First-principles data

SCAN+rVV10 run on BaCaZn in C2/m, (110) surface, 8.5 Å film (remark: doubtful: it includes the strain energy of another functional's geometry) finished: surface energy σ = 0.5 J m-2
TASK run on BaRuRhP2 in I-4m2, no. 119 finished: DOS within ~0.2 eV of EF = 0.244 states/eV per atom
DFT-r2SCAN run on IrPt3B8 in Fmm2, no. 42 finished: V/N = 10 Å^3/atom
DFT (LDA) run on FeCo3Ni8(10-10) slab in P-31m, no. 162, 3.7 Å thick film finished: DOS within ~0.2 eV of EF = 1.632 states/eV per atom, spin polarisation near the Fermi level = -79.12 %, maximum site-projected spin moment = 2.641 Bohr magnetons
r2SCAN+D3(BJ)-ATM run on LiScIrSb(110) slab in F-43m, no. 216, 6.8 Å thick film finished: work function Φ = 2.6 eV
DFT (LDA) run on Y6ZnSe5 in C2/m, no. 12, neutral zinc self-interstitial, pure-element reservoirs, 36-atom supercell (remark: doubtful: it includes the strain energy of another functional's geometry) finished: E_f = 2.1 eV
r2SCAN+SOC run on BaBF5(100) slab in Pmn2_1, no. 31, 5.0 Å thick film (remark: doubtful: it includes the strain energy of another functional's geometry) finished: surface energy σ = 0.3 J m-2
SevenNet-l3i5 (machine-learned potential) run on Ti2CoCu(110) slab in P4mm, no. 99, 8.6 Å thick film finished: surface energy σ = 1.6 J m-2
DFT-PBEsol run on YCuP in P6_3/mmc, no. 194, neutral missing phosphorus atom, pure-element reservoirs, 24-atom supercell finished: E_f = 4.2 eV
DFT-r2SCAN run on orthorhombic LaInO3 in Pnma, Re substituting for In, 25% Re (remark: doubtful: two programs disagree under PBEsol) finished: maximum site-projected spin moment = 1.194 Bohr magnetons
DFT-HSE06 run on wurtz-stannite AgCd2GaS4, lead on the gallium site, on 1 of 4 sublattice sites finished: theoretical width of the largest electronic gap close to EF = 0.695 eV, theoretical E_gap (HOMO-LUMO) = 0.504 eV, net magnetic moment of the simulation cell (spin only) = 1 Bohr magnetons, maximum site-projected spin moment = 0.178 Bohr magnetons [experimental value: undoped AgCd2GaS4 (Pmn21): band gap 2.15 eV (300 K)]
MACE-MPA-0 (machine-learned potential) run on Cd2Hg4Zn6Te9Se3 in Fmm2 finished: B0 = 41 GPa
DFT-HSE06 run on SrAs in Immm, no. 71 finished: theoretical band gap Eg = 0.4 eV
DFT-r2SCAN run on RbAgHgTe2 in C2/m (remark: doubtful) finished: conduction-band effective mass = 0.14 m_0
r2SCAN+rVV10 run on Ba2MgAl2As4(010) slab in C2/m, no. 12, 8.1 Å thick film finished: electron affinity = 3.1 eV
DFT-r2SCAN run on MgYScAl(110) slab in F-43m, no. 216, 10.0 Å thick film finished: DOS within ~0.2 eV of EF = 0.862 states/eV per atom